Calculated properties

Task: estimate the r²SCAN+D3(BJ) result for SnPt2S3Se3 (space group P3m1) (-0.75% uniaxial strain along [11-20]).
Answer: average volume per atom 21.2 Å³/atom

Q: What does PBE give for Zr2NCl (space group P-6m2) (biaxial ε_∥ = -1.2%, (0001) plane)?
A: The average volume per atom is 14.9 Å³/atom.

Q: What does PBE give for AlIn3Sb3As (space group Pm) (+3.6% uniaxial deformation along [010])?
A: The average volume per atom is 33.4 Å³/atom.

Q: What does PBE+D3(BJ) give for AlCl3 (space group C2/m) (-1% uniaxial strain along [010])?
A: The average volume per atom is 22.2 Å³/atom.
As measured, unstrained AlCl3 (C2/m) has a volume of 22.09 Å³/atom (diffraction).

Task: estimate the PBE result for Al6TaNb (space group C2/m) (biaxial ε_∥ = -1%, (001) plane).
Answer: average volume per atom 15.8 Å³/atom

Q: What does PBE give for Pt2GeSi (space group Pmc21)?
A: The average volume per atom is 16.2 Å³/atom.

Q: What does r²SCAN give for SnNF (space group F-43m)?
A: The average volume per atom is 11.7 Å³/atom.

Task: estimate the PBE result for Cd3MgO4 (space group P3m1) (+1% uniaxial deformation along [0001]).
Answer: average volume per atom 15.9 Å³/atom

Task: estimate the WC result for tetragonal potassium hexafluoroantimonate (space group P42/mcm) (10 GPa).
Answer: average volume per atom 13.7 Å³/atom

Q: What does GFN1-xTB (tight binding) give for titanium dioxide (anatase)?
A: The average volume per atom is 10.2 Å³/atom.
When it is measured, the volume is 11.17 Å³/atom (diffraction).

Task: estimate the PET-OMat-S (machine-learned potential) result for ZnFeCs6Cl10 (space group I-42m).
Answer: average volume per atom 36.8 Å³/atom

Task: estimate the r²SCAN result for TiZrHf2O8 (space group Cmmm).
Answer: average volume per atom 12.0 Å³/atom

Q: What does PET-OMAD-S (machine-learned potential) give for GaTaC2 (space group P63mc)?
A: The average volume per atom is 13.4 Å³/atom.

Task: estimate the PBEsol result for shandite Sn2Ni3S2 (biaxial ε_∥ = +1%, (10-10) plane).
Answer: average volume per atom 16.0 Å³/atom
Experiment gives unstrained Sn2Ni3S2 (R-3m) a volume of 16.25 Å³/atom (diffraction).

Task: estimate the MACE-MPA-0+D3(BJ) (machine-learned potential) result for Ga2TeSe (space group P-3m1).
Answer: average volume per atom 27.0 Å³/atom

Q: What does GFN1-xTB (tight binding) give for SnMo2TiSe8 (space group C2/m) (-3% uniaxial deformation along [001]) (remark: doubtful: it relaxed to a cell whose proportions differ from the given one's by over 8%)?
A: The average volume per atom is 21.0 Å³/atom.